Calculated properties

Ti7Al13 (P4/mmm); r²SCAN; maximum local magnetic moment: 0.77 Bohr magnetons; magnetization: 0.00 T; magnitude of the spin polarisation P at the Fermi energy: 0.00 %; energy by which FM order is favored over the best competing order: -16 meV per magnetic atom
M-neodymium tantalate; r²SCAN (remark: without LO-TO splitting); ω_max(Γ): 810 1/cm
Sb18IF53 (P1, no. 1); HSE06; calculated SOC-corrected band gap: 4.24 eV
SnAlGaCdP4 (I-4, no. 82); HSE06; calculated energy gap: 1.67 eV
La2PbSe4 (I-42d, no. 122); r2SCAN+rVV10; formation energy from the elements: -1.87 eV/atom
sodium tetrasilicate (Ccc2, no. 37); HSE06; calculated energy gap: 6.58 eV
CaAlSbTe (P63mc); r2SCAN+rVV10; modulus of rigidity (G): 22 GPa; Young's modulus: 57 GPa
Sb8Te3(01-18) (R-3m, no. 166); r2SCAN+D4; γ_surf: 0.43 J/m2
Ta2BaSe4 (Pbcm, no. 57); r2SCAN+rVV10; modulus of rigidity (G): 36 GPa; Young's modulus: 93 GPa
In4Mg3 (Cmmm, no. 65); r2SCAN+rVV10; mass per unit volume: 5.53 g cm⁻³; formation energy ΔEcp relative to the most competing phases: 11 meV atom⁻¹; E_coh: 2.40 eV/atom; electronic density of states at the Fermi level N(EF): 0.35 per eV per atom
ZnMg11Se12 (P3m1, no. 156); derived from HSE06, and from the study of doping limits (r2SCAN+rVV10, against HSE06's band edges); doping-limit window width: 1.46 eV
NaCa4B3N6 (R-3m); DD-r2SCANH; DD-r²SCANH Eg(min. direct) − Eg(fundamental): 0.58 eV
Pr2CsTe2I3 (Cmcm, no. 63); r²SCAN; mass per unit volume: 4.78 g cm⁻³; formation energy ΔEcp relative to the most competing phases: 52 meV atom⁻¹
PtNaCsTe3 (P21/m, no. 11); HSE06; calculated smallest valence-to-conduction band separation at the same k-point: 1.59 eV; calculated SOC-corrected band gap: 1.51 eV
AlNaTe2 (I4/mcm, no. 140); a fit to the RPA's screening (on r2SCAN's bands); screening parameter: 1.13 Å⁻¹
AlNiHf (P-62m, no. 189); r²SCAN; average energy of a set of vacancies: 1.97 eV
Al3La5Ge3O18(111) (P-1, no. 2); r²SCAN; γ_surf: 1.44 J/m2
Y2Gd5CaN8 (I4/mmm, no. 139); r²SCAN; formation energy from the elements: -1.68 eV/atom
Zn2I3Br (Cmc21, no. 36), Cr_Zn center; the study of a defect (r2SCAN+rVV10, against HSE06's band edges); defect formation energy E_f (EF at midgap, most favorable chemical potentials): 1.25 eV
Ba4Sb2Te (Pnma, no. 62), neutral Vac_Te center, Te-rich limit; r2SCAN+rVV10; defect formation energy: 4.65 eV
MoW6Ba21O42 (R-3, no. 148); r2SCANh; volume: 16.9 Å³/atom
AgCu2O4 (C2/m); r²SCAN; mass per unit volume: 6.14 g cm⁻³; formation energy ΔEcp relative to the most competing phases: 67 meV atom⁻¹; E_coh: 3.60 eV/atom; electronic density of states at the Fermi level N(EF): 0.33 per eV per atom
Zr4Mg3N7 (R3m, no. 160); r²SCAN; calculated energy gap: 0.00 eV
hafnium silicate (Cmcm, no. 63), Na_i center; the study of a defect (r2SCAN, against HSE06's band edges, with one trapped carrier's self-interaction removed); defect formation energy E_f (EF at midgap, most favorable chemical potentials): -1.02 eV; E_f(Na_i) at EF = E_VBM + Eg/2 with μ_Na at its elemental value: -2.19 eV
AlSe (P63/mmc); HSE06+D3; total magnetic moment per atom: 0.00 μB/atom
Sc2MgTe4 (R-3m, no. 166), element: Te; r2SCAN+rVV10; surface V_Te formation energy: 3.55 eV
Cu6P2Se5S3 (Pm, no. 6); r²SCAN; formation energy from the elements: -0.27 eV/atom
Ta3Nb2O11ClF (Pmmn); r2SCAN+D4; layer exfoliation energy: 14.3 meV Å⁻²
TlO2H (Pnma, no. 62); r2SCAN+rVV10; mass per unit volume: 8.50 g cm⁻³; formation energy ΔEcp relative to the most competing phases: 11 meV atom⁻¹; E_coh: 3.53 eV/atom
BaMn3P4O14 (P21/c, no. 14); r2SCAN+U; volume: 12.7 Å³/atom [experiment: volume 12.66 Å³/atom (293 K, diffraction)]
SnNi2PbO6 (R3, no. 146); r2SCAN+U; mass per unit volume: 7.81 g cm⁻³; formation energy ΔEcp relative to the most competing phases: 17 meV atom⁻¹
CuNi14CoTh16N32 (I4/m); r²SCAN; volume: 12.8 Å³/atom